Computed values

According to PET-OMAD-S (machine-learned potential), a 2D form of YCl3 (biaxial strain ε∥ = -1.5%) has a frequency of the lowest Γ-point optical mode (negative values denote imaginary frequencies) of 51.41 cm⁻¹.
According to r2SCAN+SOC, zinc-blende CdTe (F-43m) (+1% uniaxial strain along [111], other dimensions held) has a strain energy Es of 0.740 meV atom⁻¹ and a uniaxial normal stress (compression negative) of 0.661 GPa.
At the MACE-MPA-0 (machine-learned potential) level, Nb2W2C3N (Fmm2) shows an E_f of -0.26 eV atom⁻¹.
At the LDA level, Ga2SeS (P-6m2) shows a calculated energy gap of 0.82 eV.
At the WC level, Co2ZnO3 (C2/m) (FM spin arrangement) shows a magnetic moment per atom of 1.00 μ_B/atom.
According to rSCAN, BaSrTi2O6 (R3m) has an average volume per atom of 12.4 Å³ per atom.
At the r²SCAN level, InBeN (Cmce) shows an E_f of -0.47 eV atom⁻¹.
According to GW (G0W0 from PBEsol), I-AuBr (I41/amd) has a calculated energy gap of 2.37 eV.
According to PBEsol, Cu2MnGaSe4 (I-4) has a magnetic moment per atom of 0.50 μ_B/atom.
According to SevenNet-l3i5 (machine-learned potential), MgZn2O3 (C2) has an E_f of -1.83 eV atom⁻¹.
According to rev-vdW-DF2, PbNiCl4 (C2/m) has a frequency of the lowest Γ-point optical mode (negative values denote imaginary frequencies) of 55.42 cm⁻¹.
At the LDA level, MnFeNi6 (P4/mmm) ((001) plane strained biaxially by +0.8%) shows an average volume per atom of 10.4 Å³ per atom.
According to PBE, CuAl2O4 (Fd-3m) (remark: not the ground state; doubtful: it includes the strain energy of another functional's geometry) has an E_f of -2.25 eV atom⁻¹. In the lab, it shows a formation enthalpy of -1823 kJ/mol (298 K).
At the r2SCAN+rVV10 level, IrCu2Al3 (Fmm2) (at 6 GPa) shows a calculated energy gap of 0.00 eV.
At the r2SCAN+D4 level, a 2D form of BiSbSe3 (remark: doubtful) shows an ionization potential (IP) of 5.91 eV.
At the rVV10 level, ordered W0.5Mo0.5Te2 (P21/m) ((001) plane strained biaxially by -2.4%) shows an average volume per atom of 26.3 Å³ per atom.
At the RPBE level, MnFePt3Ni3 (P-4m2) shows a magnetic moment per atom of 1.25 μ_B/atom.
According to PET-MAD-S 1.6 (machine-learned potential), GeBi2Se2Te2 (I-4m2) has a frequency of the lowest Γ-point optical mode (negative values denote imaginary frequencies) of -128.3 cm⁻¹.
According to PBE, ZrN (P63/mmc) (-3% biaxial strain in the (0001) plane) has an average volume per atom of 11.6 Å³ per atom. When unstrained ZrN (Fm-3m) is measured, the volume is 11.99 Å³/atom (diffraction).
According to SCAN, ordered PbS0.25Se0.75 (Pmm2) (remark: doubtful) has a hole effective mass (harmonic mean over directions) of 0.134 mₑ.
At the PBE0@PBE level, KTlI2 (P-3m1) shows a calculated min. direct gap of 4.296 eV.
According to GLLB-SC, TaNbO5 (Cm) ((001) plane strained biaxially by -0.75%) has a CBM effective mass of 1.00 mₑ.
According to SevenNet-l3i5+D3(BJ) (machine-learned potential), SrCaZr2O6 (P4/mmm) has an E_f of -3.20 eV atom⁻¹.
According to r2SCAN+rVV10, TiS2 (P-3m1) ((0001) plane strained biaxially by +1.5%) has a strain energy Es of 4.373 meV atom⁻¹ and an avg. in-plane stress (+ = tension) of 2.646 GPa.